r2SCAN predicts that Al2GaAs3 (P3m1, #156) (under biaxial strain of +2% in the (10-10) plane) has a theoretical smallest valence-to-conduction band gap at the same k-point of 1.313 eV.

mBEEF predicts that Pb4Sr2Te5S (C2/m, #12) has a heat of formation of -0.94 eV atom⁻¹.

SevenNet-l3i5 (machine-learned potential) gives AgPd4 (C2/m, #12) a mean atomic volume of 15.9 Å3/atom.

r2SCAN gives BeNaSb (P-6m2, #187) a directionally averaged hole effective mass (harmonic mean) of 0.411 m_e.

HSE06 gives stannite SnMnCu2S4 (biaxially strained by +1.5% in the (110) plane, cell otherwise fixed) a maximum site-projected spin moment of 4.494 μ_B, a strain energy of 4.327 meV per atom and a mean in-plane stress σ_∥ (positive = tensile) of 2.160 GPa. Measurements on unstrained SnMnCu2S4 (I-42m) find an ordered moment of 4.28 μB (single crystal, for Mn, 2 K, single-crystal neutron diffraction).

TPSS predicts that InTi2Hf2 (Immm, #71) (remark: doubtful: it includes the strain energy of another functional's geometry) has a formation energy referenced to the Immm phases of Ti4In and Hf4In of -0.646 meV per atom.

HSE06 predicts that ordered WSi0.5Ge0.5 (P2/m, #10) has a theoretical band gap of 0.00 eV.

PBEsol gives CuPd2Ti (I4/mmm, #139) a (ρλ)_ab of 16.88 10⁻¹⁶ Ω m², a ρ_0 × λ (∥ c) of 9.019 10⁻¹⁶ Ω m², a polycrystalline Poisson's ratio ν (Hill average) of 0.315, a speed of sound (longitudinal, polycrystalline) of 5.569 km s⁻¹, a speed of sound (shear waves, polycrystal) of 2.894 km s⁻¹ and a Debye temperature from elastic constants of 401.9 K.